Computed values

Si2C3 (Cm), N substituting for C (site 6 of 6), 1 in 30
functional: DSH
calculated widest gap near the Fermi level: 1.438 eV
calculated gap between filled and empty levels: 1.438 eV
net spin moment of the cell: 1 μB
largest spin moment on one atom: 0.355 μB

AgCu$_2$PS$_4$ (Pmn2$_1$), Pd on the Cu site, site fraction 1/8
functional: DFT-HSE06
remark: doubtful
calculated widest gap near the Fermi level: 1.139 eV

ramsdellite TiO2 (Pnma), Sb substituting for Ti, 12.5% Sb
functional: DFT-HSE06
calculated widest gap near the Fermi level: 3.404 eV
calculated gap between filled and empty levels: 0.000 eV
experimental value: undoped TiO2 (phase not stated): band gap = 3.0 eV (bulk)

w-aluminium nitride, Ir on the Al site, site fraction 1/24
functional: r2SCAN50
calculated widest gap near the Fermi level: 5.279 eV
calculated gap between filled and empty levels: 5.279 eV
net spin moment of the cell: 2 μB
experimental value: undoped AlN (wurtzite, P63mc): band gap = 6.2 eV (300 K, direct)

ordered CdS$_{0.75}$Se$_{0.125}$Te$_{0.125}$ (R3m), neutral interstitial Te, 48-atom host supercell
functional: r2SCAN+rVV10
calculated widest gap near the Fermi level: 0.552 eV
calculated gap between filled and empty levels: 0.552 eV

orthorhombic BeSiN2 (Pna21), Sn substituting for Be, 1 in 8
functional: DFT-HSE06
calculated widest gap near the Fermi level: 3.232 eV
calculated gap between filled and empty levels: 2.073 eV

magnesium orthogermanate (Fd$\bar{3}$m), Bi on the Ge site, site fraction 1/8
functional: PBE0-1/3
remark: doubtful
calculated widest gap near the Fermi level: 2.815 eV
experimental value: Mg2GeO4 (spinel, Fd-3m): optical gap = 5.1 eV (film, spectroscopic ellipsometry)

Na$_2$MnSnSe$_4$ (P$\bar{4}$), neutral Cu interstitial defect, 32-atom host supercell
functional: DFT-r2SCAN
calculated widest gap near the Fermi level: 0.433 eV
calculated gap between filled and empty levels: 0.000 eV

CsLi$_2$H$_6$N$_3$ (Cmcm)
functional: DFT-r2SCAN
calculated widest gap near the Fermi level: 2.788 eV
calculated gap between filled and empty levels: 2.788 eV

PbSn$_5$Se$_6$ (C2/m), neutral Ar interstitial defect, 36-atom host supercell
functional: DFT-HSE06
remark: doubtful: the cells may differ in a second way, such as a distortion that only some of them made, so their differences needn't come from the stated change
calculated widest gap near the Fermi level: 0.402 eV
calculated gap between filled and empty levels: 0.402 eV

LiNb3O8 (Cmcm), Pb substituting for Li, 1 in 4
functional: rev-vdW-DF2
calculated widest gap near the Fermi level: 2.470 eV
calculated gap between filled and empty levels: 0.000 eV
experimental value: undoped LiNb3O8 (P21/c): band gap = 3.76 eV (powder, diffuse reflectance)

La3Mn2Sb3O14 (R-3m), Ga substituting for Mn (8-fold site), 1 in 4
functional: DFT-PBEsol
remark: doubtful: the moment doesn't fit the electron count, so bands are partly filled on this k-mesh
calculated widest gap near the Fermi level: 0.673 eV
calculated gap between filled and empty levels: 0.000 eV

BaMgS$_2$O$_8$ (R$\bar{3}$), neutral S vacancy defect, 48-atom host supercell
functional: DD-PBE0
remark: doubtful
calculated widest gap near the Fermi level: 5.258 eV

K4SnO4 (P-1), Ca substituting for K (site 4 of 4), 1 in 16
functional: DFT-PBEsol
calculated widest gap near the Fermi level: 2.252 eV
calculated gap between filled and empty levels: 0.000 eV

alpha-silver gallate (R$\bar{3}$m), Cr on the Ga site, 25% Cr substitution
functional: DFT-HSE06
calculated widest gap near the Fermi level: 2.121 eV
calculated gap between filled and empty levels: 2.121 eV
net spin moment of the cell: 3 μB
experimental value: undoped AgGaO2 (3-layer polytype, R-3m): band gap = 2.5 eV (powder, diffuse reflectance)

NaN3 (R-3m), C substituting for N (4-fold site), 1 in 39
functional: DFT-HSE06
calculated widest gap near the Fermi level: 2.847 eV
calculated gap between filled and empty levels: 1.809 eV
net spin moment of the cell: 1 μB
largest spin moment on one atom: 0.233 μB